DFT results

CsPbTlCl6 (P312, trigonal) by PET-MAD-S 1.6+D3(BJ) (machine-learned potential) => formation energy from the elements -1.42 eV atom⁻¹
In3Al2AsSb4 (R3m) by DFT (LDA) => formation energy from the elements -0.13 eV atom⁻¹
TiIrRhPt (Pmmm, orthorhombic), -3% uniaxial strain along [100] by DFT (LDA) => computed E_gap 0.00 eV
Ta3InB (Pm-3m, cubic) by DFT-PBEsol => bulk modulus 189 GPa
manganese (Mn) (R-3m, rhombohedral) by PBEsol+DMFT => computed E_gap 0.00 eV; vs experiment: Mn (β, P4132): band gap = 0 eV (metallic, no gap)
HfNb2N (P4/nmm, tetragonal), +2% biaxial strain in the (001) plane by DFT-HSE06 => minimum optical phonon frequency ω_min at the Γ point (imaginary modes negative) 74.41 cm-1
TiNiSi4 (R-3m, rhombohedral), +1.5% uniaxial strain along [11-20] by DFT-PBEsol => volume 14.5 Å³/atom
KInSe (Cmcm, orthorhombic) by DFT-PBEsol => minimum optical phonon frequency ω_min at the Γ point (imaginary modes negative) 20.84 cm-1
HfPd3Au2 (Cmmm, orthorhombic) by DFT-HSE06 => computed E_gap 0.00 eV
MgLaAg2Al (I-4m2), on the lattice of MgLaCu2Al by HSEsol => computed E_gap 0.00 eV
BaCa2SeO6 (R-3, rhombohedral) by DFT-r2SCAN => formation energy from the elements -2.20 eV atom⁻¹
Al5Ga (C2) by DFT-HSE06 => computed E_gap 0.00 eV
Sc2Pd3Sn2 (R3m, rhombohedral) by DFT-r2SCAN => volume 19.2 Å³/atom
SiGe (P-3m1) by RPA@r²SCAN => formation energy from the elements 0.02 eV atom⁻¹
Sn4GeSi3 (Cm, monoclinic) by GFN1-xTB (tight binding) => GH 21.23 GPa, VRH-averaged elastic modulus E 57.44 GPa, frequency of the highest optical mode at Γ in the computed cell 353.8 cm-1, mixing energy relative to Ge5Si3 and Sn5Si3 in the Cm structure -50.29 meV atom⁻¹, νH 0.353, Vickers hardness (empirical model) 3.206 GPa
CsRbH2S2 (Pm, monoclinic) by DFT-PBEsol => minimum optical phonon frequency ω_min at the Γ point (imaginary modes negative) 16.19 cm-1, mean clamped-ion dielectric constant 2.950, static refractive index n(0) averaged over directions 1.718
Cd4Zn2Se3STe2 (C2, monoclinic) by r²SCAN+D4 => directionally averaged hole effective mass (harmonic mean) 0.250 m0, mixing energy relative to Cd2ZnS2Te and Cd2ZnSe2Te in the Imm2 structure 1.312 meV atom⁻¹
PtCu4 (I4/m, tetragonal) by DFT-HSE06 (remark: without LO-TO splitting) => highest-frequency Γ mode without LO–TO splitting 209 cm-1
barium indate (Ba2In2O5) (Ima2, orthorhombic), +2.4% uniaxial strain along [100] by DFT-HSE06 => computed Eg^dir 2.093 eV; vs experiment: Ba2In2O5 (Ima2): optical gap = 2.94 eV (at an unstated temperature, by diffuse reflectance spectroscopy, on a polycrystal)
Y6InBiCO (F-43m, cubic) by HSE12 => volume 22.6 Å³/atom
Zr2VC2N (I4/mmm, tetragonal), on the lattice of Zr2TaC2N by PBEsol+DMFT => maximum PM-phase persistent d-shell moment 1.430 μB, largest equal-time local magnetic moment of any d shell 2.058 μB
Lu2Cu2S2TeSe (Cm, monoclinic) by DFT-PBEsol => computed Eg^dir 0.840 eV
MoFe3Si2 (P4/mmm, tetragonal) by DFT-r2SCAN => N(E) within ~0.2 eV of EF 0.443 states/eV per atom
Hf2CoPtGe2 (P3m1, trigonal) by DFT-HSE06 => formation energy from the elements -0.74 eV atom⁻¹